According to PET-OMat-S (machine-learned potential), FeMn3 in Pm-3m has an atomic volume of 11.3 Å^3/atom.

At the LAK level, Fe3PtCo2 in P4/mmm shows an atomic volume of 12.9 Å^3/atom.

According to DFT-PBE, vacancy-ordered double perovskite Cs2SnCl6 in Fm-3m has an atomic volume of 34.6 Å^3/atom. Measurements on it find a volume of 30.97 Å³/atom (diffraction).

According to MACE-MPA-0 (machine-learned potential), LiZn3B in P6/mmm (12 GPa) has an atomic volume of 12.3 Å^3/atom.

According to PET-OMat-S (machine-learned potential), Ti2Mo2CN in I-4m2 (3 GPa) has an atomic volume of 12.6 Å^3/atom.

According to PET-OMAD-S (machine-learned potential), MoRe in Cmm2 (3 GPa) has an atomic volume of 14.8 Å^3/atom.

At the PET-OMat-S (machine-learned potential) level, TaP in I41md shows an atomic volume of 15.9 Å^3/atom.

At the RPBE level, B1 LaN shows an atomic volume of 19.1 Å^3/atom. Experimentally, it has a volume of 18.50 Å³/atom (diffraction).

At the rev-vdW-DF2 level, WMoSeTe3 in P3m1 (-2% biaxial strain parallel to (0001)) shows an atomic volume of 23.4 Å^3/atom.

At the DFT (r2SCAN) level, InAl2As3 in P3m1 shows an atomic volume of 24.6 Å^3/atom.

According to PET-OMAD-S (machine-learned potential), HfZr3S8 in P4/mmm (at 5 GPa) has an atomic volume of 18.7 Å^3/atom.

At the PBE+U level, EuNi4Cd2 in I4/mcm shows an atomic volume of 17.5 Å^3/atom.

According to DFT-PBE, TiMoSi4 in Amm2 has an atomic volume of 14.3 Å^3/atom.

According to WC, tetragonal SiS2 in I-42d has an atomic volume of 21.6 Å^3/atom. Experimentally, SiS2 (I-42d) has a volume of 21.34 Å³/atom (diffraction).

At the PET-MAD-S 1.6 (machine-learned potential) level, Hf3SiO8 in P2/m (10 GPa) shows an atomic volume of 10.9 Å^3/atom.

At the PET-OMat-S (machine-learned potential) level, ScVW in Imma shows an atomic volume of 17.7 Å^3/atom.

At the PET-OMAD-S (machine-learned potential) level, Sc3Al2N5 in C2/m (-3% biaxial strain parallel to (100)) shows an atomic volume of 9.6 Å^3/atom.

According to MACE-MPA-0 (machine-learned potential), YAlInN3 in P3m1 has an atomic volume of 12.1 Å^3/atom.

At the rigid-ion Morse (force field) level, Mg2ZnO3 in P-6m2 (+1% biaxial strain in the (0001) plane) shows an atomic volume of 11.3 Å^3/atom.

According to DFT-PBEsol, Pt2Si in Pnma has an atomic volume of 14.5 Å^3/atom. In the lab, Pt2Si (I4/mmm) shows a volume of 15.49 Å³/atom (diffraction).

According to rigid-ion Morse (force field), ZrSi3O8 in P3 has an atomic volume of 18.9 Å^3/atom.

At the DFT (r2SCAN) level, Ir2PtPdSi4 in Pm shows an atomic volume of 14.6 Å^3/atom.

According to PET-MAD-S 1.6 (machine-learned potential), TiN (uniaxially strained by +0.75% along [111]) has an atomic volume of 9.6 Å^3/atom. As measured, unstrained TiN (Fm-3m) has a volume of 9.49 Å³/atom (diffraction).

At the DFT-PBEsol level, GdYbAl2O6 in P-3m1 (10 GPa) shows an atomic volume of 11.1 Å^3/atom.